tetragonal Pb3Se4Zn (P4/mmm) by DFT (r2SCAN) (remark: without LO-TO splitting) => top zone-centre optical mode 195 cm⁻¹
trigonal CdS2Se2Zn3 (P3m1) by DFT (r2SCAN) (remark: without LO-TO splitting) => top zone-centre optical mode 334 cm⁻¹
rhombohedral As4BGa3 (R3m) by DFT (r2SCAN) (remark: without LO-TO splitting) => top zone-centre optical mode 637 cm⁻¹
Sn2STeSe2 (Cm) by PET-MAD-S 1.6+D3(BJ) (machine-learned potential) (remark: doubtful: it relaxed to a cell whose proportions differ from the given one's by over 8%; without LO-TO splitting) => top zone-centre optical mode 348 cm⁻¹
orthorhombic AlV2 (Cmcm), (010) in-plane biaxial strain of +3%, no out-of-plane cell relaxation by PET-MAD-S 1.6 (machine-learned potential) (remark: without LO-TO splitting) => top zone-centre optical mode 363 cm⁻¹
Sc2RuIn (P4/mmm), at 1.5 GPa by AM05 (remark: without LO-TO splitting) => top zone-centre optical mode 302 cm⁻¹
rhombohedral sodium azide by DFT-PBEsol (remark: without LO-TO splitting) => top zone-centre optical mode 2213 cm⁻¹
monoclinic AgKO4Zn3 (Cm) by DFT-PBEsol (remark: without LO-TO splitting) => top zone-centre optical mode 580 cm⁻¹
orthorhombic AgBaPdSr (Amm2), biaxially strained by +1% in the (001) plane by DFT-PBEsol (remark: without LO-TO splitting) => top zone-centre optical mode 126 cm⁻¹
tetragonal IrNb3Ni2 (P4/mmm), at the lattice parameters of Nb3IrPt2 by hybrid DFT (HSE06) (remark: without LO-TO splitting) => top zone-centre optical mode 197 cm⁻¹
rhombohedral Cd4MgS4Se (R3m), biaxially strained by +0.8% in the (11-20) plane by DFT-PBEsol (remark: without LO-TO splitting) => top zone-centre optical mode 355 cm⁻¹
orthorhombic Hg3MgSeTe3 (Pmm2) by DFT-PBEsol (remark: without LO-TO splitting) => top zone-centre optical mode 250 cm⁻¹
cubic AlCa2O6Ta (Fm-3m), at the lattice parameters of Sr2AlTaO6 by GAM (remark: without LO-TO splitting) => top zone-centre optical mode 810 cm⁻¹
MgZn3S4 (P-43m), on the lattice of Zn3CdS4 by DFT (r2SCAN) (remark: without LO-TO splitting) => top zone-centre optical mode 347 cm⁻¹
Sr2TlInBr5Cl (P1) by DFT (r2SCAN) (remark: without LO-TO splitting) => top zone-centre optical mode 209 cm⁻¹
wurtzite silicon carbide, [1-100]–[11-20] shear strain: +4.5% by DFT (r2SCAN) (remark: without LO-TO splitting) => top zone-centre optical mode 848 cm⁻¹; vs expt.: unstrained SiC (3-layer polytype, F-43m): highest zone-centre phonon 795 cm⁻¹ (Raman)